C3Ge2 (No. 160), -1.5% biaxial strain in the (0001) plane / rev-vdW-DF2 / cell volume per atom: 11 Å3/atom
α-Ge3N4 / DFT (PBEsol) / lattice parameter along the a axis: 8.230 Å / c: 5.951 Å / mass density: 5.212 g cm⁻³ / average nearest-neighbor distance: 1.835 Å; vs experiment: a = 8.202, c = 5.941 Å (powder), density = 5.25 g/cm³ (α)
GeN8Si5 (No. 82), -1.5% biaxial strain in the (001) plane / GFN1-xTB (tight binding) (remark: doubtful) / harmonic average of the effective mass of holes over crystal directions: 2.399 m_e
GeO2 (No. 20) / r2SCAN meta-GGA (remark: doubtful: it includes the strain energy of another functional's geometry) / formation energy per atom: -1.7 eV atom⁻¹; vs experiment: GeO2 (phase not stated): formation enthalpy = -551 kJ/mol (298 K)
AlGaO6Sc2 (No. 187), -3.6% biaxial strain in the (0001) plane / DFT (PBEsol) / calculated minimum direct band gap: 3.423 eV
hexagonal close-packed Zn / rev-vdW-DF2 / DOS within ~0.2 eV of E_F: 0.284 states/eV per atom / Fermi-surface average of v_F: 11.26 10⁵ m/s
Ba2F3N3Zr2 (No. 115) / PET-MAD-S 1.6+D3(BJ) (machine-learned potential) (remark: without LO-TO splitting) / highest Γ-point phonon frequency: 822 cm^-1
Au2As (Fd-3m) / PET-MAD-S 1.6 (machine-learned potential) / cell volume per atom: 19 Å3/atom
MoN6Ta5 (No. 25) / PET-OMAD-S (machine-learned potential) (remark: without LO-TO splitting) / highest Γ-point phonon frequency: 591 cm^-1
AlGaInSb3 (No. 44) / PET-OMat-S (machine-learned potential) / softest optical mode frequency at q = 0 (negative if unstable): 43.32 cm^-1
LiAlTaP3 (Ama2), +4.5% shear strain between [001] and [010] / DFT (PBEsol) / average nearest-neighbor distance: 2.386 Å / shortest Li–neighbor distance in the first coordination shell: 2.492 Å / d_max from Li to its first coordination shell: 2.593 Å
AlB2-type Si2Y / DFT-LDA / cell volume per atom: 18 Å3/atom; vs experiment: volume = 17.71 Å³/atom (diffraction)
Hf3NbO8 (No. 65) / r2SCAN meta-GGA / formation energy per atom: -3.5 eV atom⁻¹
Mo (Im-3m) / DFT (PBEsol) (remark: doubtful) / DOS within ~0.2 eV of E_F: 0.637 states/eV per atom
C5GeSi4 (No. 160) / LAK / calculated band gap: 2.7 eV
Cl2Sr (No. 58) / r2SCAN meta-GGA (remark: doubtful: two programs disagree under PBEsol) / cell volume per atom: 33 Å3/atom; vs experiment: Cl2Sr (Fm-3m): volume = 28.23 Å³/atom (diffraction)
Al4As3P (No. 215), -1% uniaxial strain along [001] / r2SCAN meta-GGA / energy relative to the unstrained structure: 0.577 meV atom⁻¹ / uniaxial stress (+ tensile, − compressive): -0.816 GPa
fcc Co, +1% biaxial strain in the (110) plane, other dimensions held / DFT (PBE) / net magnetization: 1.6 μB/atom; vs experiment: unstrained Co (close-packed cubic, Fm-3m): saturation moment per atom = 1.7 μB
Cd3SeTe2 (No. 156), +2% uniaxial strain along [0001], other dimensions held / DFT (PBEsol) / energy relative to the unstrained structure: 2.864 meV atom⁻¹ / uniaxial stress (+ tensile, − compressive): 1.429 GPa
CoZn5O6 (P3m1), +1% biaxial strain in the (0001) plane / DFT (PBE) / net magnetization: 0.3 μB/atom
FRb (No. 225), on the lattice of CsF / DFT (PBEsol) / calculated minimum direct band gap: 4.702 eV; vs experiment: unstrained FRb (rock salt, Fm-3m): band gap = 10.3 eV (mostly low-temperature values)
GeSSe, free-standing 2D crystal, on the lattice of SnSSe / RPBE (remark: doubtful) / electron affinity: 6.1 eV
GePb (No. 216) / PET-OMAD-S (machine-learned potential) (remark: without LO-TO splitting) / highest Γ-point phonon frequency: 180 cm^-1
Li2S (No. 225), at 4 GPa / PET-MAD-S 1.6 (machine-learned potential) / cell volume per atom: 14 Å3/atom; vs experiment: Li2S (Fm-3m) at ambient pressure: volume = 15.62 Å³/atom (diffraction)